{"compound": "rock salt lithium chloride", "method": "GW (G0W0@PBE)", "calculated minimum vertical band gap [eV]": 8.782, "lab value": "band gap 9.4 eV (NaCl structure)"}
{"compound": "cubic perovskite YAlO3", "space_group": "Pm-3m", "method": "r2SCAN", "calculated minimum vertical band gap [eV]": 4.035}
{"compound": "hexagonal zinc selenide", "method": "AM05", "calculated minimum vertical band gap [eV]": 1.166, "lab value": "band gap 2.8 eV (wurtzite)"}
{"compound": "cubic indium germanate", "space_group": "#227", "method": "PBEsol", "calculated minimum vertical band gap [eV]": 1.087, "lab value": "In2Ge2O7 (C2/m): band gap 4.43 eV"}
{"compound": "alpha-Sr3P2O8", "method": "WC", "calculated minimum vertical band gap [eV]": 5.791}
{"compound": "CaPbSn2O6", "space_group": "Amm2", "system": "at 8 GPa", "method": "HSE06@PBE", "calculated minimum vertical band gap [eV]": 4.330}
{"compound": "Li2SbBiO6", "space_group": "R3", "method": "B3LYP", "calculated minimum vertical band gap [eV]": 3.645}
{"compound": "orthorhombic LiC", "space_group": "#71", "method": "GW (G0W0@PBE)", "calculated minimum vertical band gap [eV]": 5.663}
{"compound": "orthorhombic ordered Zr0.75Ti0.25Se2", "space_group": "#38", "method": "HSE06+D3(BJ)-ATM", "calculated minimum vertical band gap [eV]": 1.489}
{"compound": "cubic CuAg3Cl4", "space_group": "#215", "method": "r2SCAN+D3(BJ)", "calculated minimum vertical band gap [eV]": 0.765}
{"compound": "Na2In2GeS6", "space_group": "Cc", "system": "+0.8% uniaxial strain along [001]", "method": "HSE06@PBE", "calculated minimum vertical band gap [eV]": 3.362, "lab value": "unstrained Na2In2GeS6 (Cc): band gap 3.17 eV (powder, 298 K, UV-vis diffuse reflectance)"}
{"compound": "rhombohedral LiAgTa2O6", "space_group": "#146", "method": "PBE", "calculated minimum vertical band gap [eV]": 2.296}
{"compound": "tetragonal BaCdBiF", "space_group": "#129", "method": "HSE06@PBE", "calculated minimum vertical band gap [eV]": 0.721}
{"compound": "orthorhombic ordered In0.5Ga0.5Te", "space_group": "#23", "method": "GW (G0W0@PBE)", "remark": "doubtful: the step to a band edge, which was taken from another method's bands, may not hold here", "calculated minimum vertical band gap [eV]": 0.458}
{"compound": "hexagonal aluminum nitride", "space_group": "#187", "method": "B3PW91", "calculated minimum vertical band gap [eV]": 3.278, "lab value": "AlN (F-43m): smallest direct gap 5.93 eV (film, spectroscopic ellipsometry)"}
{"compound": "α-SnSe", "space_group": "Pnma", "method": "LDA", "calculated minimum vertical band gap [eV]": 0.589, "lab value": "smallest direct gap 1.2 eV (orthorhombic, 300 K)"}
{"compound": "HfSiO4", "space_group": "P2", "system": "+3% shear strain between [001] and [010]", "method": "RPBE", "calculated minimum vertical band gap [eV]": 4.954}
{"compound": "cubic cesium iodide", "space_group": "#221", "system": "using the CsBr cell parameters", "method": "HSE06@PBE", "calculated minimum vertical band gap [eV]": 4.923, "lab value": "unstrained CsI (Pm-3m): band gap 6.2 eV"}
{"compound": "NaNbO3", "space_group": "Pna21", "system": "+3% biaxial strain in the (001) plane", "method": "PBE0@PBE", "calculated minimum vertical band gap [eV]": 5.178, "lab value": "unstrained NaNbO3 (Pbcm): smallest direct gap 4.45 eV (295 K, spectroscopic ellipsometry)"}
{"compound": "tetragonal Ba2TiSnO6", "space_group": "#123", "system": "ε_biax = -2% in the (110) plane", "method": "SCAN", "calculated minimum vertical band gap [eV]": 3.294}
{"compound": "α-cristobalite silica", "method": "PBE0", "calculated minimum vertical band gap [eV]": 8.068, "lab value": "SiO2 (P42/mnm): optical gap 8.75 eV (single crystal, 290 K, optical absorption threshold)"}
{"compound": "hexagonal ordered Si0.5Sn0.5", "space_group": "#186", "method": "SCAN", "calculated minimum vertical band gap [eV]": 0.414}
{"compound": "B2NP", "space_group": "P3m1", "system": "+3% uniaxial strain along [0001]", "method": "PW91", "calculated minimum vertical band gap [eV]": 0.700}
{"compound": "CaPb3I8", "system": "nanosheet, under an in-plane biaxial strain of +3%", "method": "r2SCAN+rVV10", "calculated minimum vertical band gap [eV]": 3.461}
{"compound": "trigonal Y2Ga5BN8", "space_group": "#156", "system": "at 9 GPa", "method": "HSE06@PBE", "calculated minimum vertical band gap [eV]": 2.776}
{"compound": "GeBi3SbTe7", "space_group": "P3m1", "system": "-1.5% biaxial strain in the (0001) plane", "method": "HSE06@PBE", "calculated minimum vertical band gap [eV]": 0.673}
{"compound": "monoclinic ordered Sn1.5Ge0.5SiN4", "space_group": "#6", "system": "ε_biax = +1.6% in the (010) plane", "method": "PBE0@PBE", "calculated minimum vertical band gap [eV]": 2.861}
{"compound": "trigonal GeSi5", "space_group": "#156", "system": "(0001)-plane biaxial strain: +2.25%, cell clamped out of plane", "method": "HSE06@PBE", "calculated minimum vertical band gap [eV]": 1.656}
{"compound": "ScGaN2", "space_group": "R-3m", "method": "r2SCAN", "calculated minimum vertical band gap [eV]": 3.308}
{"compound": "zinc blende ZnS", "space_group": "#216", "system": "-0.75% uniaxial deformation along [111]", "method": "HSE06@PBE", "calculated minimum vertical band gap [eV]": 3.382, "lab value": "unstrained ZnS (β, F-43m): band gap 3.66 eV"}
{"compound": "M'-yttrium tantalate", "system": "(100)-plane biaxial strain: +3%, cell clamped out of plane", "method": "HSE06@PBE", "calculated minimum vertical band gap [eV]": 6.283, "lab value": "unstrained YTaO4 (C2/c): optical gap 5.0 eV (single crystal, absorption edge from Tauc plots of polarized transmittance)"}
{"compound": "monoclinic ordered GeS0.5Se0.25Te0.25", "space_group": "#6", "method": "optB86b-vdW", "calculated minimum vertical band gap [eV]": 0.700}